Computed values

formula & symmetry & system & functional & mean atomic volume [Å³/atom] & expt. \\
\hline
hexagonal CaCdGeP2 & P6_3mc & -1% uniaxial strain along [11-20] & DFT-PBE & 24.0 & - \\
orthorhombic Ni2Ga & Cmmm & - & MACE-MPA-0 (machine-learned potential) & 12.0 & - \\
elpasolite Rb2KVF6 & - & -3.6% uniaxial strain along [111] & DFT-PBE & 17.8 & unstrained Rb2KVF6 (Fm-3m): volume 17.36 Å³/atom (diffraction) \\
CdZnO2 & Cm & - & CHGNet 0.3.0 (machine-learned potential) & 14.6 & - \\
orthorhombic PbSi3C2Ge2 & Cmm2 & -1% uniaxial strain along [001] & GFN1-xTB (tight binding) & 17.2 & - \\
zinc-blende gallium antimonide & - & - & DFT-r2SCAN & 28.7 & - \\
tetragonal K2CuBiF6 & P4/mmm & - & DFT-PBEsol & 18.1 & - \\
sphalerite zinc telluride & - & - & PET-MAD-S 1.6 (machine-learned potential) & 28.5 & volume 28.22 Å³/atom (diffraction) \\
trigonal Hf2ZrO6 & P-3m1 & - & DFT-PBEsol & 10.7 & - \\
HfZrO4 & Pc & -4.5% biaxial strain in the (001) plane & DFT-PBEsol & 10.4 & - \\
tetragonal cesium lithium yttrium chloride & P4/mmm & P4/mmm order with 67% unlike pairs & DFT-PBEsol & 28.3 & Cs2LiYCl6 (Fm-3m): volume 28.82 Å³/atom (diffraction) \\
orthorhombic PbRu3O8 & Cmmm & - & DFT-PBEsol & 11.5 & - \\
Cd6SSe2Te3 & Cm & -0.75% biaxial strain in the (001) plane & DFT-PBE & 32.1 & - \\
Te4Se5 & P1 & P1 order with 89% unlike pairs & PET-OMAD-S (machine-learned potential) & 27.5 & - \\
monoclinic SnSi2O6 & C2 & -2% uniaxial strain along [100] & DFT (LDA) & 13.3 & - \\
SnSiO4 & P2 & +1.6% biaxial strain in the (100) plane & rigid-ion Morse (force field) & 15.1 & - \\